Simulation summary

| Formula | Symmetry | Case | lab value | Method | Remark | net magnetization [μB per atom] |
|---|---|---|---|---|---|---|
| ReOF$_{4}$ (rhenium oxide tetrafluoride) | C2/c, monoclinic | - | - | rVV10 | - | 0.17 |
| Cr$_{3}$Pt$_{13}$ | Amm2, orthorhombic | - | - | HSE06 | not the ground state | 0.56 |
| WCr$_{2}$PtC | P4/mmm, tetragonal | - | - | r²SCAN+rVV10 | - | 0.00 |
| Ba$_{2}$FeTaO$_{6}$ (barium iron tantalate) | P4/mmm, tetragonal | on the lattice of Sr2FeTaO6 | - | LDA | - | 0.37 |
| Co$_{2}$Pt$_{2}$Ni$_{7}$ | C2/m, monoclinic | - | - | r²SCAN | - | 0.87 |
| HfRhCoGa | F-43m | +1.2% shear strain between [110] and [001] | - | PBEsol | - | 0.22 |
| ZrIrCo$_{4}$ | F$\bar{4}$3m, cubic | +1% uniaxial strain along [001] | - | r²SCAN | - | 1.20 |
| SrFeBi$_{2}$O$_{6}$ | R3, rhombohedral | - | - | B1WC | - | 0.40 |
| FeCo$_{4}$Mn | P6/mmm, hexagonal | - | - | rVV10 | - | 1.99 |
| KFeO3 | Pm-3m | spins parallel | - | HSE06 | - | 0.88 |
| IrCo2Cu2Al | Imm2 | at 6 GPa | - | v2-sregTM | - | 0.53 |
| CoPd$_{4}$Ni$_{2}$Au | P4mm, tetragonal | - | - | r²SCAN | - | 0.63 |
| CoCuAs | P4/nmm, tetragonal | - | - | HSE06 | - | 0.53 |
| Ba$_{2}$PrRuO$_{6}$ | P4/mmm, tetragonal | +4.5% uniaxial strain along [100] | - | HSE06 | doubtful | 0.30 |
| Pd$_{3}$Ni$_{2}$ | C2/c, monoclinic | spins ferromagnetic | - | r²SCAN | - | 0.55 |
| SnTaVS$_{6}$ | P$\bar{3}$1m, trigonal | - | - | LDA | not the ground state | 0.04 |
| ordered Mo$_{0.5}$W$_{0.5}$IrCo$_{2}$ | Amm2, orthorhombic | - | - | PBEsol | - | 0.16 |
| FeSi (iron monosilicide) | F$\bar{4}$3m, cubic | - | FeSi (phase not stated): saturation moment per atom 0.1 μB (5 K, disordered alloy, per Fe atom, magnetisation measurements) | HSE06 | - | 1.22 |
| BaMn$_{2}$Ge$_{2}$ | I4/mmm, tetragonal | +2% biaxial strain in the (001) plane | - | r²SCAN | - | 1.26 |
| Fe2Pd9Bi | I4/mmm | at 5 GPa | - | PBEsol | not the ground state | 0.73 |
| Cu2MnZrS4 | Fmm2 | - | - | PBEsol+SOC | - | 0.00 |
| MnNiCl$_{6}$ | P$\bar{3}$1m, trigonal | - | - | r²SCAN+rVV10 | - | 0.62 |
| MnGaNO | Pca2$_{1}$, orthorhombic | - | - | PBE0 | not the ground state | 1.25 |
| CuAs$_{2}$O$_{6}$ | P$\bar{1}$, triclinic | - | - | PBEsol | - | 0.11 |
| TaMoCo$_{4}$Al$_{2}$ | P4/mmm, tetragonal | -1.5% biaxial strain in the (001) plane | - | PBEsol | - | 0.51 |
| TiFe$_{6}$Ge$_{4}$Si$_{2}$ | P6/mmm, hexagonal | - | - | HSEsol | - | 0.02 |
| L12 FePd$_{3}$ | - | spins alternating (111) planes | FePd3 (Cu3Au type, Pm-3m): saturation moment per atom 1.1 μB (polycrystal, atomically ordered, extrapolated to 0 K, magnetisation) | r²SCAN | - | 0.00 |
| Ca$_{2}$CrSbO$_{6}$ | C2/m, monoclinic | - | Ca2CrSbO6 (P21/c): saturation moment per atom 0.236 μB (powder, 5 K, magnetometry) | PBEsol | - | 0.30 |
| Ir3Co4 | R3m | +2% uniaxial strain along [1-100] | - | HSEsol | - | 1.23 |
| NpPt$_{2}$Ge$_{2}$ | I4/mmm, tetragonal | - | - | LDA | not the ground state | 0.78 |
| GdCuSTe | R$\bar{3}$m, rhombohedral | -1% uniaxial strain along [0001] | - | PBEsol+SOC | - | 1.74 |
| VTiNbS$_{6}$ | Cm, monoclinic | -2.25% uniaxial strain along [010], other dimensions held | - | rev-vdW-DF2 | - | 0.18 |